Computed values

Calculations on TiWO5 (Amm2) (+1.5% biaxial strain in the (100) plane) with DFT-PBE yield a cell parameter a of 3.780 Å, a lattice parameter b of 3.882 Å, a cell length c of 13.04 Å, a density of 5.410 g/cm3, a ⟨d$_{NN}$⟩ of 1.906 Å and a min. O–1NN distance of 1.836 Å. With HSE06@PBE, we obtain for CdHgZnS3 (P3m1) (+6.75% shear strain between [1-100] and [11-20]) a calculated E$_{g}$ of 1.38 eV. In experiments on unstrained AlTi4N3 (P63/mmc), the volume is 11.33 Å³/atom (diffraction). Calculations on 413 MAX phase AlTi$_{4}$N$_{3}$ (ε_[11$\bar{2}$0] = +2.4%, uniaxial) with DFT-PBE yield a V/N of 11.6 Å³ per atom. With DFT-PBEsol, we obtain for orthorhombic AgPt$_{3}$ (No. 65) (under uniaxial strain of -1.5% in the [001] direction, other dimensions fixed) a ⟨d$_{NN}$⟩ of 2.706 Å, a min. Pt–1NN distance of 2.706 Å and a largest Pt–ligand distance in the first coordination shell of 2.784 Å. With DFT-PBE, we obtain for rhombohedral ReW$_{4}$ (No. 166) a V/N of 15.8 Å³ per atom. With DFT-PBE, we obtain for Cd4SSe2Te (P3m1) (+1% biaxial strain in the (0001) plane) a V/N of 30.5 Å³ per atom. Calculations on monoclinic Pd$_{3}$CoSi$_{4}$ (No. 6) (at a pressure of 8 GPa) with DFT-PBE yield a cell parameter a of 5.466 Å, a lattice parameter b of 3.291 Å, a cell length c of 6.032 Å, a density of 7.509 g/cm3 and a ⟨d$_{NN}$⟩ of 2.350 Å. Experimentally, unstrained RbF (Fm-3m) has an electronic permittivity of 1.9 (table mostly at 300 K) and a refractive index of 1.388 (at 2000 nm). Calculations on cubic RbF (No. 225) (ε_[110] = +2%, uniaxial) with DFT (LDA) yield a lowest zone-centre optic mode frequency (negative when imaginary) of 166.8 cm⁻¹, a mean clamped-ion dielectric constant of 2.224 and a static refractive index n(0) averaged over directions of 1.492. With rSCAN, we obtain for hexagonal InScO$_{3}$ (No. 194) a calculated smallest direct gap of 2.673 eV. With PET-OMAD-S (machine-learned potential), we obtain for monoclinic Ga$_{2}$ScBN$_{4}$ (No. 8) (at a pressure of 5 GPa) a V/N of 10.3 Å³ per atom. Calculations on orthorhombic TiBaO$_{3}$ (No. 38) ((001) plane strained biaxially by -2.4%, remaining dimensions unchanged) with DFT-PBEsol yield a ⟨d$_{NN}$⟩ of 2.069 Å, a min. Ba–1NN distance of 2.739 Å and a largest Ba–ligand distance in the first coordination shell of 2.905 Å. With DFT (LDA), we obtain for 2H-WSe$_{2}$ (ε_[0001] = -1.5%, uniaxial) an energy relative to the unstrained structure of 0.827 meV/atom and a uniaxial stress (+ tensile, − compressive) of -0.904 GPa. With DFT-PBEsol, we obtain for orthorhombic Ti$_{2}$ZrBa$_{3}$O$_{9}$ (No. 35) (ε$_{biax}$ = +0.8% in the (100) plane) an electron effective mass m* of 0.63 m_e. Calculations on rammelsbergite (NiAs$_{2}$) with PET-OMat-S (machine-learned potential) (remark: without LO-TO splitting) yield a highest Γ-point phonon frequency of 286 cm⁻¹. Calculations on orthorhombic Ga$_{2}$PdLa (No. 65) with DFT-PBE yield a cell parameter a of 4.335 Å, a lattice parameter b of 18.49 Å, a cell length c of 4.340 Å, a density of 7.345 g/cm3 and a ⟨d$_{NN}$⟩ of 2.735 Å. With GLLB-SC, we obtain for trigonal HfSn$_{2}$S$_{6}$ (No. 164) (ε$_{biax}$ = -2% in the (0001) plane) an electron effective mass m* of 0.52 m_e. Calculations on TaWO4 (Cmmm) with DFT-PBE yield a largest Ta–ligand distance in the first coordination shell of 2.076 Å. With GFN1-xTB (tight binding), we obtain for 2H-SiGe (ε$_{biax}$ = +2.4% in the (0001) plane) a lowest zone-centre optic mode frequency (negative when imaginary) of 64.25 cm⁻¹. Calculations on tetragonal Fe$_{4}$AsP (No. 99) (ε$_{biax}$ = -2.4% in the (001) plane) with SevenNet-0 (machine-learned potential) yield a V/N of 11.7 Å³ per atom. With PBE0, we obtain for Cs2MnS2 (Ibam) (remark: not the ground state) a total magnetic moment per atom of 1.00 μB per atom. With RPBE, we obtain for Pt2Ni6GeSi7 (Pm) a N(E) within ~0.4 eV of E$_{F}$ of 0.306 states/eV per atom. Calculations on 2H-MoTe2 (P63/mmc) (+3.6% uniaxial strain along [1-100], other dimensions held) with rVV10 yield a harmonic mean of the directional hole effective masses of 1.255 m_e, an energy relative to the unstrained structure of 11.23 meV/atom and a uniaxial stress (+ tensile, − compressive) of 3.627 GPa. Calculations on orthorhombic SnZr$_{4}$Hf$_{3}$ (No. 25) (ε_[001] = +3%, uniaxial) with MACE-MPA-0 (machine-learned potential) yield a V/N of 22.9 Å³ per atom. Measurements on V3Sb (Pm-3n) find a volume of 15.07 Å³/atom (diffraction). With DFT-PBE, we obtain for A15 V3Sb (Pm-3n) a V/N of 15.0 Å³ per atom. Calculations on tetragonal Mn$_{3}$BN$_{3}$ (No. 123) with DFT-r2SCAN (remark: doubtful) yield a formation enthalpy of -0.42 eV per atom. With DFT-PBEsol, we obtain for trigonal InAsO$_{4}$ (No. 152) a calculated E$_{g}$ of 2.37 eV. With rSCAN, we obtain for YSc4InN6 (P4mm) (remark: doubtful: it includes the strain energy of another functional's geometry) a formation enthalpy of -1.74 eV per atom. With DFT-PBE, we obtain for rhombohedral BiK$_{2}$SbO$_{6}$ (No. 146) (ε$_{biax}$ = -3% in the (10$\bar{1}$0) plane) a calculated smallest direct gap of 1.674 eV. When NbKO3 (Amm2) is measured, the electronic permittivity is 4.5 (single crystal, at 1060 nm, square of refractive index at 1.06 um), the refractive index is 2.2 (single crystal, at 633 nm) and the size of the birefringence is 0.1478 (single crystal). With PBE+D2, we obtain for rhombohedral perovskite NbKO$_{3}$ a mean clamped-ion dielectric constant of 5.119, a static refractive index n(0) averaged over directions of 2.262 and a birefringence (n$_{e}$ − n$_{o}$) of -0.123. Calculations on hexagonal WTa$_{2}$CN$_{2}$ (No. 187) with DFT-r2SCAN yield a formation enthalpy of -0.75 eV per atom. Experiment gives In2Ge2O7 (C2/m) at ambient pressure a band gap of 4.43 eV. With r2SCAN+D3(BJ), we obtain for cubic In$_{2}$Ge$_{2}$O$_{7}$ (at a pressure of 4 GPa) a calculated smallest direct gap of 2.321 eV. With PBE+U, we obtain for orthorhombic AlV$_{2}$O$_{5}$ (No. 63) a total magnetic moment per atom of 0.38 μB per atom.